r2SCAN+rVV10 gives Th3Ge2Se2 (space group Fdd2) a total magnetic moment per atom of 0.00 Bohr magnetons per atom.

HSE06 predicts that PbBrF (space group P4/nmm) has a calculated direct band gap of 3.52 eV.

PBE gives RbTaN2 (space group I-42d) a mean atomic volume of 20.2 Å^3/atom.

HSE06 gives AuAgCl4 (space group P21/c) a calculated direct band gap of 1.95 eV.

r2SCAN gives FeNpSi (space group Pnma) a total magnetic moment per atom of 0.00 Bohr magnetons per atom.

r2SCAN+rVV10 predicts that LuBN2 (space group I-42d) has a total magnetic moment per atom of 0.00 Bohr magnetons per atom.

r2SCAN predicts that MnFe2Sb (space group Fm-3m) has a mean atomic volume of 13.9 Å^3/atom.

r2SCAN+D4 predicts that MoTe2 (space group Pmn21) has a total magnetic moment per atom of 0.00 Bohr magnetons per atom.

r2SCAN+rVV10 gives Mg4CsAs3 (space group P4/mmm) a formation energy per atom of -0.82 eV atom⁻¹.

r2SCAN+U+rVV10 predicts that VTiBr2Cl2 (space group P2/c) has a total magnetic moment per atom of 0.00 Bohr magnetons per atom.

r2SCAN+DMFT on the frontier bands at 600 K, paramagnetic predicts that Ru2YCaO6 (space group Amm2) (bands: r2scan, kelvin: 600) has a band gap in the paramagnetic state (frontier-band DMFT) of 0.0 eV, a paramagnetic-state persistent on-site moment (one Cartesian component) from dynamical mean-field theory on the frontier bands of 1.2 Bohr magnetons and an instantaneous on-site magnetic moment along a single axis from dynamical mean-field theory applied to the frontier bands of 1.45 Bohr magnetons.

r2SCAN predicts that MnCoZnTe3 (space group Imm2) has a formation energy per atom of -0.37 eV atom⁻¹.

PBE gives CdGd2S4 (space group I-42d) a max. atomic moment of 6.88 Bohr magnetons, a saturation magnetisation μ_0M_s of 0.00 T and a ferromagnetic stabilization energy relative to the lowest competing magnetic order of -3 meV per magnetic atom.

HSEsol predicts that AgRb2Br3 (space group Pnma) has a formation energy per atom of -1.44 eV atom⁻¹.

r2SCAN gives RbAuF4 (space group Pm-3m) a mean atomic volume of 26.8 Å^3/atom. As measured, RbAuF4 (I4/mcm) has a volume of 18.86 Å³/atom (diffraction).

r2SCAN+rVV10 gives NiLiI3 (space group P6322) a ρ_calc of 5.15 g/cm³, a formation energy ΔEcp relative to the most competing phases of 66 meV per atom and an energy of cohesion of 2.86 eV atom⁻¹.

HSE06 predicts that Bi3O2S3 (space group I4/mmm) has a calculated E_gap of 0.84 eV.

HSEsol predicts that β-HgCu2I4 (space group I-42m) has a mean atomic volume of 32.1 Å^3/atom. Measurements on HgCu2I4 (I-42m) find a volume of 32.45 Å³/atom (diffraction).

PBE predicts that α-AlF3 (space group R-3c) has a ρ_calc of 2.99 g/cm³, a formation energy ΔEcp relative to the most competing phases of -3521 meV per atom and an energy of cohesion of 5.25 eV atom⁻¹. As measured, it has a density of 3.07 g/cm³ (288 to 298 K) and a cohesive energy of 510 kcal/mol, or 5.53 eV per atom (298 K).

r2SCANh predicts that Hf3Cd2O8 (space group C2/m) has a mean atomic volume of 13.9 Å^3/atom.

r2SCAN predicts that Pt7Sc14Sm12 (space group Fm-3) (remark: 4f moments left out; the magnetic order is undecided) has a total magnetic moment per atom of 0.11 Bohr magnetons per atom.

r2SCAN+rVV10 predicts that BiSc2 (space group P4/nmm) has a ρ_calc of 6.82 g/cm³, a formation energy ΔEcp relative to the most competing phases of -28 meV per atom, an energy of cohesion of 4.34 eV atom⁻¹ and a DOS at the Fermi level of 0.63 per eV per atom.

r2SCAN gives AuPdRh2Mn4 (space group Immm) a max. atomic moment of 4.03 Bohr magnetons, a saturation magnetisation μ_0M_s of 0.00 T, a magnitude of the spin polarization at the Fermi level of 0.0 % and a ferromagnetic stabilization energy relative to the lowest competing magnetic order of -83.1 meV per magnetic atom.

r2SCAN predicts that ScMg3LiO5 (space group R3m) has a total magnetic moment per atom of 0.00 Bohr magnetons per atom.

r2SCAN gives AlGaCdTe4 (space group I-4) a mean atomic volume of 32.9 Å^3/atom.

r2SCAN+U gives UCa4O5 (space group R-3m) a mean atomic volume of 14.2 Å^3/atom.

r2SCAN predicts that Ti2ScNaO6 (space group P21/m) (without spin polarization) has a formation energy per atom of -3.26 eV atom⁻¹.

r2SCAN+rVV10 predicts that CrBaRb2I6 (space group P21/c) (remark: the magnetic order is undecided) has a max. atomic moment of 3.71 Bohr magnetons, a saturation magnetisation μ_0M_s of 0.11 T and a ferromagnetic stabilization energy relative to the lowest competing magnetic order of 0.0 meV per magnetic atom.

HSE06 gives TlLaO2 (space group R-3m) a calculated E_gap of 2.83 eV.

r2SCAN gives CoTaZrB6 (space group Pmma) a formation energy per atom of -0.67 eV atom⁻¹.

r2SCAN+U+rVV10 gives MoI3Cl6 (space group R-3) a ρ_calc of 3.71 g/cm³.

PBE predicts that CrFe2Si (space group Fm-3m) has a max. atomic moment of 1.73 Bohr magnetons, a saturation magnetisation μ_0M_s of 0.00 T, a magnitude of the spin polarization at the Fermi level of 0.0 % and a ferromagnetic stabilization energy relative to the lowest competing magnetic order of -24 meV per magnetic atom. Experiment gives it a saturation moment per atom of 0.525 μB (polycrystal, 5 K, SQUID magnetometry).